Computed values

Q: What does RPA@PBEsol give for ScCo₂Al intermetallic (space group Fm3̄m) (remark: doubtful: it includes the strain energy of another functional's geometry)?
A: The formation energy is -0.4 eV/atom.

Task: estimate the HSE06 result for HgCs₂GeSe₄ (space group I4̄2m).
Answer: formation energy -0.8 eV/atom

Task: estimate the MACE-MPA-0 (machine-learned potential) result for HgK₂Br₃Cl (space group Cm).
Answer: formation energy -1.4 eV/atom

Task: estimate the r²SCAN result for Pt₃Cu₂ intermetallic (space group R3̄m) (pressurized to 4 GPa) (remark: without LO-TO splitting).
Answer: highest zone-center phonon frequency 251 cm-1

Task: estimate the r²SCAN result for InOF (space group P21/c).
Answer: calculated band gap 1.7 eV

Q: What does DD-r2SCANH give for Sn₃AsO₄F₃ (space group R3) (in the unit cell of Sn₃PO₄F₃)?
A: The calculated band gap is 5.6 eV.

Task: estimate the TASK result for ZnBeIBr₃ (space group P1) (remark: doubtful).
Answer: mean electron effective mass 1.28 m_e

Q: What does r²SCAN give for post-perovskite calcium metastannate?
A: The volume is 12 Å³/atom.
Experimentally, CaSnO3 (Pm-3m) has a volume of 10.97 Å³/atom (diffraction).